First-principles data

HSE03 predicts that cuprite dicopper oxide has a calculated smallest direct gap of 1.839 eV. Experimentally, it has a band gap of 2.2 eV (0 K).
HSE03 gives Sn2S3Se in Pmc21 a calculated smallest direct gap of 1.388 eV.
HSE06@PBE gives the (100) facet of rutile magnesium difluoride in P42/mnm, #136 (11.7 Å thick) a calculated smallest direct gap of 8.731 eV. In experiments on bulk MgF2 (P42/mnm), the band gap is 12.0 eV.
HSE gives a two-dimensional structure of ordered W0.5Mo0.5Se2 in Pmmn, #59 (thickness of 2 layers) a calculated smallest direct gap of 1.865 eV. In experiments on bulk W0.5Mo0.5Se2 (alloy, P63/mmc), the smallest direct gap is 1.6 eV (80 K, reflectance).
PBEsol+D3(BJ) gives a two-dimensional structure of indium(II) selenide in R3m, #160 (thickness of 2 layers) a calculated smallest direct gap of 1.093 eV. In the lab, bulk InSe (rhombohedral, R3m) shows a smallest direct gap of 1.35 eV.
HSE03 gives Ag4TiS4 in I-42m, #121 a calculated smallest direct gap of 2.427 eV.
HSE06@PBE predicts that a two-dimensional structure of In4TeSeS2 in Cm, #8 (thickness of 2 layers) has a calculated smallest direct gap of 1.825 eV.
GGA-PBE predicts that the (11-20) facet of delafossite copper indium oxide (6.7 Å thick) has a calculated smallest direct gap of 0.294 eV.
optB88-vdW predicts that a sheet of In3Se2S in Cm (1 layer) has a calculated smallest direct gap of 1.715 eV.
HSE06@PBE predicts that Bi2O2Se in I4/mmm has a calculated smallest direct gap of 2.242 eV.
HSEsol predicts that the (010) facet of ferroelectric orthorhombic hafnium dioxide (10.0 Å thick) has a calculated smallest direct gap of 5.115 eV. Measurements on bulk HfO2 (monoclinic, P21/c) find a smallest direct gap of 5.61 eV (powder, 300 K, diffuse reflectance).
LDA predicts that a two-dimensional structure of SnGe2S3Se3 in P31m, #157 (thickness of 2 layers) (remark: doubtful: the gap is so narrow that the bands may be crossed or inverted) has a calculated smallest direct gap of 0.492 eV.
HSE06@PBE predicts that the (100) facet of Mg3H2Cl4 in I4/mmm, #139 (10.9 Å thick) has a calculated smallest direct gap of 5.386 eV.
r²SCAN+D3(BJ) predicts that a two-dimensional structure of SnPt2S2Se4 in C2, #5 (thickness of 2 layers) has a calculated smallest direct gap of 1.496 eV.
r²SCAN+D3(BJ) gives a sheet of W2SSe3 in C2/m (2 layers) a calculated smallest direct gap of 1.626 eV.
GGA-PBEsol predicts that the (11-20) facet of CuInSSe in P3m1, #156 (8.0 Å thick) has a calculated smallest direct gap of 0.558 eV. In experiments on bulk CuInSSe (I-42d), the band gap is 1.25 eV (powder, diffuse reflectance).
PBE0@PBE gives the (001) facet of rock-salt rubidium chloride (19.6 Å thick) a calculated smallest direct gap of 6.840 eV. In experiments on bulk RbCl (Fm-3m), the band gap is 8.3 eV.
HSE06@PBE predicts that the (11-20) facet of Mg2AsI in P3m1, #156 (8.2 Å thick) has a calculated smallest direct gap of 2.059 eV.
HSE predicts that the (11-20) facet of ordered HgSe0.5Te0.5 in P3m1, #156 (6.9 Å thick) has a calculated smallest direct gap of 1.633 eV.
PBE0@PBE predicts that the (100) facet of yttrium orthoniobate in P21, #4 (5.2 Å thick) has a calculated smallest direct gap of 5.391 eV. In the lab, bulk YNbO4 (C2/c) shows an optical gap of 4.4 eV (luminescence excitation spectrum).
GGA-PBE predicts that the (001) facet of bcc elemental mercury (5.7 Å thick) has a calculated smallest direct gap of 2.056 eV.
GGA-PBE gives the (100) facet of InAl2P2As in Imm2, #44 (4.0 Å thick) a calculated smallest direct gap of 2.068 eV.
GGA-PBEsol predicts that the (11-20) facet of InAl2P3 in P3m1, #156 (7.9 Å thick) has a calculated smallest direct gap of 1.502 eV.
PBE0@PBE predicts that the (001) facet of tetragonal lanthanum orthoniobate (8.6 Å thick) has a calculated smallest direct gap of 6.716 eV. In the lab, LaNbO4 (C2/c) shows an optical gap of 4.35 eV (from a fit that allows for excitons, at an unstated temperature, by diffuse reflectance, on a powder).